Simulation summary

Experiment gives unstrained MoN (P63mc) a volume of 10.01 Å³/atom (diffraction). MoN [P63/mmc] (+0.75% uniaxial strain along [0001]) was studied in DFT-HSE06, where its volume per atom equals 9.8 Å³/atom. Within TASK, LaNbSe4 [P2/c] is found to have a calculated VBM–CBM gap of 1.03 eV. In experiments on unstrained PbSe (Fm-3m), the volume is 28.67 Å³/atom (298 K, diffraction). Within DFT-r2SCAN, rock salt PbSe [Fm-3m] (+1.2% biaxial strain in the (110) plane) is found to have a volume per atom of 29.9 Å³/atom. Cs2KCuF6 [Fm-3m] (-2.4% biaxial strain in the (111) plane) was studied in DFT-r2SCAN, where its volume per atom equals 17.5 Å³/atom. CeAu2Cd [Fm-3m] was studied in r2SCAN+SOC, where its electronic DOS in a window of about ±0.2 eV centered on the Fermi energy equals 0.926 states/eV per atom, its largest on-site spin moment equals 0.891 Bohr magnetons and its maximum absolute m_orb over all atomic sites equals 0.155 Bohr magnetons. Within DFT-PBEsol, KLaPbF6 [P3] is found to have a lowest Γ-point phonon frequency excluding acoustic modes (imaginary reported as negative) of 18.02 cm⁻¹, a ⟨ε_∞⟩ of 2.929, an orientationally averaged refractive index in the long-wavelength limit of 1.711 and a signed birefringence (n_ε − n_ω) of 0.038. CsCl2 [C2/m] was studied in DFT-r2SCAN, where its mass per unit volume equals 2.859 g/cm³, its average nearest-neighbor distance ⟨d_NN⟩ equals 2.793 Å, its lattice parameter a equals 6.754 Å, its cell parameter along the b axis equals 6.754 Å, its c lattice constant equals 10.90 Å and its angle β between the conventional lattice vectors a and c equals 107.8 degrees. MoIrPt [I4mm] was studied in PET-OMAD-S (machine-learned potential), where its volume per atom equals 14.7 Å³/atom. SnC [P42/mnm] (-0.5% uniaxial strain along [001]) was studied in r2SCAN+D3(BJ)-ATM, where its ε_s equals 12.3. Within M05, Cu2InBSe4 [I-4] is found to have a calculated VBM–CBM gap of 2.60 eV. Zr3NbCN3 [Amm2] was studied in DFT-PBEsol, where its Θ_D (elastic) equals 697.0 K. RuPtGa2 [P4/mmm] was studied in PET-OMat-S (machine-learned potential), where its elastic tensor component C44 equals 65.62 GPa, its Poisson's ratio (Voigt–Reuss–Hill average) equals 0.332, its longitudinal wave velocity of the polycrystalline aggregate equals 4.672 km/s, its transverse sound velocity v_t of the polycrystalline aggregate equals 2.344 km/s and its Θ_D (elastic) equals 321.5 K. Within DFT-r2SCAN, TiRuNiAl [P4mm] is found to have a volume per atom of 13.3 Å³/atom. As measured, unstrained Ta2Si (I4/mcm) has a density of 13.54 g/cm³ (X-ray). Within DFT-r2SCAN, Ta2Si [P-3m1] (-2% biaxial strain in the (10-10) plane) is found to have a c lattice constant of 5.322 Å, a mass per unit volume of 12.44 g/cm³, an average nearest-neighbor distance ⟨d_NN⟩ of 2.521 Å, a shortest Ta–neighbor distance in the first coordination shell of 2.521 Å, a longest Ta bond length in the first coordination shell of 2.860 Å and a strain perpendicular to the (10-10) plane of 3.204 %. Ba8Si3GeO16 [Pm] was studied in DFT (LDA) (remark: doubtful: it includes the strain energy of another functional's geometry), where its energy of mixing ΔE_mix (reference states: Ba2SiO4 and Ba2GeO4, both in space group Pnma) equals 2.651 meV/atom. Experiment gives BiSeI (Pnma) an optical gap of 1.3 eV (light polarised E parallel to c). BiSeI [C2/m] was studied in r2SCAN+D3(BJ), where its calculated VBM–CBM gap equals 1.60 eV. Ga3AlSb4 [Amm2] was studied in DFT (LDA), where its formation energy equals -0.12 eV per atom. Within DFT-PBEsol, ZrCuSn [P63mc] is found to have an electron-phonon resistivity at 300 K of 46.7 μΩ-cm. When LiIrGa2 (Fm-3m) is measured, the volume is 13.53 Å³/atom (diffraction). Within SG4, Heusler LiIrGa2 is found to have a volume per atom of 13.6 Å³/atom. Within revPBE0, Zn4Se3Te [P3m1] is found to have a calculated VBM–CBM gap of 2.26 eV. CaMgAuAl [Cmc21] was studied in DFT-PBEsol, where its lowest Γ-point phonon frequency excluding acoustic modes (imaginary reported as negative) equals 66.53 cm⁻¹, its EPC constant λ equals 0.279 and its 300 K electron mean free path equals 10.60 nm. Within DFT-PBEsol, Rb2TiCl6 [P-3m1] (remark: without LO-TO splitting) is found to have a highest phonon wavenumber at q = 0 (without LO–TO splitting) of 324 cm⁻¹. RuPdAl2 [Fm-3m] was studied in DFT-PBEsol, where its EPC constant λ equals 0.191 and its 300 K electron mean free path equals 28.60 nm. Within DFT-r2SCAN, rutile WO2 [P42/mnm] (+1% biaxial strain in the (100) plane, other dimensions held) is found to have an average nearest-neighbor distance ⟨d_NN⟩ of 1.978 Å, a shortest W–neighbor distance in the first coordination shell of 1.978 Å and a longest W bond length in the first coordination shell of 2.056 Å.